Computed values

When NiAu3 (P6_3/mmc) is calculated with vdW-DF-C09, the formation energy is 0.13 eV/atom.
We ran DFT (r2SCAN) on NaCu3O2 (P2) and found that its formation energy is -0.73 eV/atom.
We ran PET-OMat-S (machine-learned potential) on Be3Zn2S3Se2 (R3m) and found that its formation energy is -0.80 eV/atom.
We ran hybrid DFT (HSE06) on Mg3Au3Ge (R-3m) and found that its formation energy is -0.31 eV/atom.
When Ni3Al2Si (P4/mmm) is calculated with DFT (LDA) (remark: doubtful: it includes the strain energy of another functional's geometry), the formation energy is -0.65 eV/atom.
When ScCuHfS4 (Imma) is calculated with AM05 (remark: doubtful: it includes the strain energy of another functional's geometry), the formation energy is -1.38 eV/atom.
We ran PET-OMat-S (machine-learned potential) on AgCuS (P63/mmc) and found that its formation energy is -0.04 eV/atom.
When MoPt2Zn (P4/mmm) is calculated with DFT-PBEsol, the formation energy is -0.45 eV/atom.
When Cs2NaTa3O9 (P-3m1) is calculated with optB86b-vdW (remark: doubtful: it includes the strain energy of another functional's geometry), the formation energy is -2.70 eV/atom.
When palmierite-type Ba3Nb2O8 is calculated with DFT (r2SCAN), the formation energy is -3.16 eV/atom.
When La7Tl (Fm-3m) is calculated with SevenNet-0 (machine-learned potential), the formation energy is -0.10 eV/atom.
When SrMgC2O6 (R-3) is calculated with SevenNet-l3i5 (machine-learned potential), the formation energy is -2.18 eV/atom.
When Ga4PAs3 (R3m) is calculated with hybrid DFT (HSE06) (remark: doubtful: it includes the strain energy of another functional's geometry), the formation energy is -0.47 eV/atom.
When ZrPtPdZn (Imm2) is calculated with DFT (r2SCAN), the formation energy is -0.82 eV/atom.
We ran hybrid DFT (HSE06) on ScPd4ZnGa2 (P4/mmm) and found that its formation energy is -0.88 eV/atom.
When Y4LiZn (P4/mmm) is calculated with MACE-MPA-0 (machine-learned potential), the formation energy is -0.08 eV/atom.
We ran r2SCAN+D4 on CaAl2Cu4 (I4/mmm) (remark: doubtful: it includes the strain energy of another functional's geometry) and found that its formation energy is -0.22 eV/atom.
We ran DFT (LDA) on rhombohedral KNbO3 and found that its formation energy is -2.91 eV/atom. When KNbO3 (orthorhombic perovskite, Amm2) is measured, the formation enthalpy is -1336 kJ/mol (powder, 298 K, oxide melt solution calorimetry with thermochemical cycle).
When BaAgZn2 (R3m) is calculated with DFT-PBEsol, the formation energy is -0.18 eV/atom.
We ran DFT-PBEsol on HfPtSi (Pnma) and found that its formation energy is -1.18 eV/atom.
When Cs2OsO2F4 (C2/m) is calculated with BEEF-vdW, the formation energy is -2.15 eV/atom.
We ran rSCAN on Cu3S2 (R32) (remark: doubtful: it includes the strain energy of another functional's geometry) and found that its formation energy is -0.23 eV/atom.
We ran DFT (r2SCAN) on AlRhF6 (R-3) and found that its formation energy is -2.80 eV/atom.
We ran DFT-PBEsol on Ag2ZnO4 (I4_1/a) and found that its formation energy is -0.40 eV/atom.
We ran hybrid DFT (HSE06) on Ta4Cr (R-3m) and found that its formation energy is 0.23 eV/atom.
When Hg2As3Br (C2/c) is calculated with DFT (LDA), the formation energy is -0.36 eV/atom.
When Lu3C (Immm) is calculated with DFT-PBEsol, the formation energy is -0.21 eV/atom.
We ran LAK on Cd2Hg2SSe2Te (C2) (remark: doubtful: it includes the strain energy of another functional's geometry) and found that its formation energy is -0.40 eV/atom.
We ran LAK on SrMo2Si2C (P4/mmm) and found that its formation energy is -0.25 eV/atom.
When PbCO2Cl (C2/m) is calculated with SevenNet-0 (machine-learned potential), the formation energy is -1.27 eV/atom.
When Au2CrO2 (P-3m1) is calculated with hybrid DFT (HSE06), the formation energy is -1.11 eV/atom.
We ran RPA@r2SCAN on LaCdSi2 (P-3m1) and found that its formation energy is -0.32 eV/atom.